Calculated properties

- ordered InP0.4As0.4Sb0.2 [R3m]: LDA theoretical bandgap 0.00 eV
- TaRuNiCu [Pmmm], -2.4% biaxial strain in the (001) plane, other dimensions held: PBEsol theoretical bandgap 0.00 eV
- SnSiO3 [R-3]: HSE06 theoretical bandgap 2.84 eV
- ScGaSrS4 [P4/nbm]: r2SCAN theoretical bandgap 3.07 eV
- Mg4SnSiO8 [F-43m]: WC theoretical bandgap 3.16 eV
- ordered CdSn0.5Si0.5P2 [I-4]: r2SCAN theoretical bandgap 1.58 eV
- Al2PAs [R3m]: M06-HF theoretical bandgap 6.04 eV
- Lu4Ba3O9 [R3]: TASK theoretical bandgap 5.36 eV [lab value: band gap 5.64 eV (powder, diffuse reflectance)]
- zinc-blende CdS [F-43m], +1% biaxial strain in the (111) plane: LDA theoretical bandgap 0.69 eV [lab value: unstrained CdS (sphalerite, F-43m): band gap 2.42 eV (298 K)]
- In2GaAlSb4 [Amm2]: HSE06 theoretical bandgap 0.57 eV
- Ta3NbTe8 [R-3m]: vdW-DF-cx theoretical bandgap 0.00 eV
- NaFeO3 [R-3c]: PBEsol (remark: not the ground state; doubtful: the gap is so narrow that the bands may be crossed or inverted) theoretical bandgap 0.08 eV
- GaScZnSe2STe [P1]: HISS theoretical bandgap 2.85 eV
- SrBi2TiO6 [R3], at 4 GPa: HSE06 theoretical bandgap 3.91 eV
- PdNiVTi5 [Pmm2]: HSE06 theoretical bandgap 0.00 eV
- PdIrYLa [F-43m]: HSE06 theoretical bandgap 0.00 eV
- Cr3S2 [I4/mmm]: HSE12s theoretical bandgap 0.00 eV
- half-Heusler PdYSb: PBEsol theoretical bandgap 0.24 eV
- 3R-MoSe2 [R3m], -0.75% uniaxial strain along [11-20]: B1WC theoretical bandgap 1.58 eV [lab value: MoSe2 (3-layer polytype, R3m): optical gap 1.4 eV (nanostructure, 2 layers, 4 K, photoluminescence)]
- ZnS [P63mc], +2% biaxial strain in the (0001) plane: HSE06 theoretical bandgap 3.14 eV [lab value: unstrained ZnS (phase not stated): band gap 3.7 eV (298 K)]
- Ba4Zr3PbO12 [Im-3m], +1.6% uniaxial strain along [111]: r2SCANh theoretical bandgap 3.67 eV
- Sc2Ge2S7 [C2/m]: r2SCAN theoretical bandgap 0.83 eV
- CuZnHf4 [P4/mmm]: r2SCAN theoretical bandgap 0.00 eV
- TiZn2Sb [P4/mmm]: HISS theoretical bandgap 0.00 eV
- Mg2C [Fm-3m]: DD-r2SCANH theoretical bandgap 1.72 eV
- KLaSeTe [R3m]: TASK theoretical bandgap 3.02 eV
- wurtzite AlN [P63mc], -1% uniaxial strain along [0001]: MGGAC theoretical bandgap 5.44 eV [lab value: unstrained AlN (2H, P63mc): band gap 6.2 eV (direct)]
- InY2P [C2/m]: HSE06 theoretical bandgap 0.00 eV
- VRb2AgO4 [I-42m], at 2.5 GPa: HSE06 theoretical bandgap 3.89 eV
- AgRbCsCl7 [I-4m2]: r2SCAN theoretical bandgap 1.06 eV
- YTlSe2 [R-3m]: r2SCAN theoretical bandgap 1.57 eV
- YB2C2 [I4/mcm]: LAK theoretical bandgap 0.00 eV [lab value: YB2C2 (phase not stated): band gap 0 eV (a metal, no gap)]